First-principles data

Crystal	Space group	System	lab value	Theory	Remark	Result
YTiZr6	P-6m2	-	-	MACE-MPA-0 (machine-learned potential)	-	modulus of rigidity (Hill average) 34.83 GPa; E$_{Hill}$ 91.66 GPa; elastic tensor component C$_{11}$ 125.2 GPa; elastic tensor component C$_{12}$ 62.18 GPa; elastic tensor component C$_{13}$ 56.67 GPa; elastic tensor component C$_{33}$ 146.1 GPa
ZrTaS2Te2	P3m1	-1.2% uniaxial strain along [1-100]	-	r2SCAN+D3(BJ)	-	mean strain normal to the load axis 0.267 %
MnFe$_{2}$Ni$_{2}$Ir$_{7}$	Cmm2	-	-	PBEsol	-	volume per atom 12.8 A^3/atom
Li$_{2}$WS$_{4}$	I$\bar{4}$2m	-	-	r2SCAN+rVV10	-	volume per atom 24.1 A^3/atom
Co$_{5}$Pd$_{4}$	I4/mmm	-	-	EAM (force field)	-	minimum optical phonon frequency ω$_{min}$ at the Γ point (imaginary modes negative) 112.5 cm⁻¹
iron disilicide (FeSi$_{2}$)	Cmce	-3% (100) biaxial strain	FeSi2 (beta, orthorhombic, Cmce): a = 9.877, b = 7.814, c = 7.83 Å (Cmce setting, powder XRD, on the paper's own axes); unstrained FeSi2 (Cmce): density 4.75 g/cm³ (pycnometry)	HSE06	-	a 9.940 angstrom; cell length b 7.421 angstrom; cell length c 7.496 angstrom; ρ 5.383 g cm⁻³; ⟨d$_{NN}$⟩ 2.248 angstrom; minimum first-shell distance around Si 2.243 angstrom
MnP-type molybdenum monoarsenide	Pnma	-	-	HSE06	-	volume per atom 15.9 A^3/atom
Mg$_{3}$NbAu$_{4}$	P4/mmm	-1% (001) biaxial strain	-	PET-OMat-S (machine-learned potential)	-	energy relative to the unstrained structure 0.430 meV/atom; average in-plane stress (tensile positive) -0.381 GPa
Sn$_{4}$SSe$_{2}$Te	P4/mmm	-	-	LDA	-	elastic tensor component C$_{44}$ 16.48 GPa; Poisson's ratio (Voigt–Reuss–Hill average) 0.274; longitudinal wave velocity of the polycrystalline aggregate 4.046 km s⁻¹; S-wave velocity of the polycrystalline material 2.258 km s⁻¹; elastic Debye temperature θ$_{D}$ 250.0 K
SrCaS$_{2}$O$_{8}$	R$\bar{3}$	uniaxially strained by +1.6% along [0001]	-	HSE06	-	calculated lowest direct bandgap 8.015 eV; directionally averaged hole effective mass (harmonic mean) 2.746 m₀; energy relative to the unstrained structure 0.296 meV/atom; tension-positive uniaxial stress 0.713 GPa
NbMoCdC	P$\bar{3}$m1	-	-	PBEsol	-	elastic tensor component C$_{33}$ 263.6 GPa; elastic tensor component C$_{44}$ 86.20 GPa; Poisson's ratio (Voigt–Reuss–Hill average) 0.267; longitudinal wave velocity of the polycrystalline aggregate 5.832 km s⁻¹; S-wave velocity of the polycrystalline material 3.288 km s⁻¹; elastic Debye temperature θ$_{D}$ 443.2 K
CoPd$_{2}$Zn	P4mm	-	-	r2SCAN	-	calculated band gap 0.00 eV
Hf$_{5}$C$_{4}$O	R$\bar{3}$m	-3% strain along [11$\bar{2}$0], no Poisson relaxation	-	HSE06	-	calculated band gap 0.00 eV
GeHf$_{5}$N$_{8}$	F$\bar{4}$3m	-	-	PET-OMAD-S (machine-learned potential)	without LO-TO splitting	highest phonon wavenumber at q = 0 (without LO–TO splitting) 810 cm⁻¹
SrCu$_{2}$O$_{2}$	I4$_{1}$/amd	+3% (100) biaxial strain	-	rigid-ion Morse (force field)	-	volume per atom 14.3 A^3/atom
HfMn$_{2}$Al$_{5}$	I4/mmm	-	-	PET-OMat-S (machine-learned potential)	-	formation energy from the elements -0.34 eV per atom
LiNi$_{2}$As$_{2}$	I4/mmm	-	-	PET-OMat-S (machine-learned potential)	-	modulus of rigidity (Hill average) 18.15 GPa; E$_{Hill}$ 50.58 GPa; elastic tensor component C$_{11}$ 125.7 GPa; elastic tensor component C$_{12}$ 38.22 GPa; elastic tensor component C$_{13}$ 65.45 GPa; elastic tensor component C$_{33}$ 130.1 GPa
Na$_{2}$ThSb$_{2}$	P$\bar{3}$m1	+1.5% [1$\bar{1}$00]/[11$\bar{2}$0] shear strain	-	r2SCAN+SOC	doubtful	directionally averaged hole effective mass (harmonic mean) 0.390 m₀
InTlF$_{6}$	R$\bar{3}$	lattice parameters set to BiTlF$_{6}$ values	-	PET-MAD-S 1.6 (machine-learned potential)	-	B$_{0}$ 14 GPa
C6H4F4I2N2	P-1	-	-	r2SCAN+D3(BJ)	-	formation energy from the elements -0.49 eV per atom
KFeO$_{6}$I	P312	at 5 GPa	-	HSE06	-	reflectance R at λ = 589 nm 11.41 %; real refractive index (589 nm) 2.020; k (589 nm) 0.000; real refractive index (193 nm) 2.037; k (193 nm) 0.679
C16H4F10N4	P-1	at 2 GPa	-	rVV10	-	conduction-band effective mass 2.57 m₀
carbon diselenide (CSe$_{2}$)	Cmce	at 0.5 GPa	-	r2SCAN+D3(BJ)	-	volume per atom 27.2 A^3/atom
NaBaAgGeS$_{4}$	I$\bar{4}$	-	-	PBEsol	-	volume per atom 23.6 A^3/atom